Simulation summary

chalcopyrite CaGeN<sub>2</sub> was studied in HSE06, where its computed smallest direct gap equals 4.06 eV. Sr<sub>4</sub>Bi<sub>2</sub>O (I4/mmm) was studied in HSE06, where its computed smallest direct gap equals 1.60 eV. Within r²SCAN+rVV10, SnP2S6 (C2) is found to have a computed smallest direct gap of 1.55 eV. Within HSE06, Ca<sub>2</sub>SnO<sub>4</sub> (Pbam) is found to have a computed smallest direct gap of 4.61 eV, a computed E<sub>g</sub> (with SOC) of 4.55 eV, a ρ of 4.79 g/cm^3 and a decomposition energy ΔE<sub>d</sub> (compound minus competing phases) of -24 meV per atom. When Ca2SnO4 (Pbam) is measured, the band gap is 5.05 eV. Within r²SCAN, CsRbRe2O8 (I-4) is found to have a computed smallest direct gap of 4.78 eV. Within HSE06, K2SrCdSb2 (Pmc21) is found to have a computed smallest direct gap of 0.90 eV. Within r²SCAN, KPb2Ta3O10 (P4/mmm) is found to have a computed smallest direct gap of 3.17 eV. Within HSE06+D3, Sr<sub>3</sub>CaH<sub>4</sub>Br<sub>4</sub> (P4mm) is found to have a computed smallest direct gap of 4.69 eV, a ρ of 4.36 g/cm^3 and a decomposition energy ΔE<sub>d</sub> (compound minus competing phases) of 9 meV per atom. Na<sub>5</sub>As<sub>2</sub>H (R3m) was studied in PBEsol, where its computed smallest direct gap equals 0.36 eV. rhombohedral CsTaB2O6 (R-3m) was studied in HSE06, where its computed smallest direct gap equals 4.57 eV, its ρ equals 4.91 g/cm^3 and its decomposition energy ΔE<sub>d</sub> (compound minus competing phases) equals 21 meV per atom. Within HSE06, TlSr<sub>2</sub>BiS<sub>4</sub> (Cmmm) is found to have a computed smallest direct gap of 1.14 eV. Within HSE06, AlTeI (Pnnm) is found to have a computed smallest direct gap of 3.06 eV. Within HSE06, BaNdO(BO<sub>3</sub>) (P-6m2) (remark: 4f levels left out) is found to have a computed smallest direct gap of 4.79 eV. Within HSE06, Cd(OH)<sub>2</sub> (Cmc2<sub>1</sub>) is found to have a computed smallest direct gap of 3.21 eV. Within HSE06, CrCl3 (P63/mcm) is found to have a computed smallest direct gap of 4.05 eV. Measurements on CrCl3 (monoclinic layered, C2/m) find an optical gap of 3.1 eV (optical transmission). Within HSE06, PbHfS<sub>3</sub> (R3c) is found to have a computed smallest direct gap of 2.14 eV. Within HSE06, BiInF6 (R-3) is found to have a computed smallest direct gap of 6.16 eV. YSBr (Pmmn) was studied in HSE06, where its computed smallest direct gap equals 3.92 eV. Within HSE06, BC<sub>2</sub>N (Pmm2) is found to have a computed smallest direct gap of 3.09 eV. K<sub>2</sub>NbO<sub>3</sub>(OH) (P1) was studied in HSE06, where its computed smallest direct gap equals 3.83 eV. Within HSE06, MgZnGe<sub>2</sub>Te<sub>4</sub> (P3m1) is found to have a computed smallest direct gap of 1.88 eV. Within HSE06, TaNbO<sub>2</sub>I<sub>4</sub> (Cm) is found to have a computed smallest direct gap of 1.72 eV. Zn<sub>2</sub>Pt<sub>3</sub>O<sub>8</sub> (P-1) was studied in r²SCAN, where its computed smallest direct gap equals 1.90 eV. Within r²SCAN+rVV10, tetragonal γ-LiAlO<sub>2</sub> is found to have a computed smallest direct gap of 5.47 eV.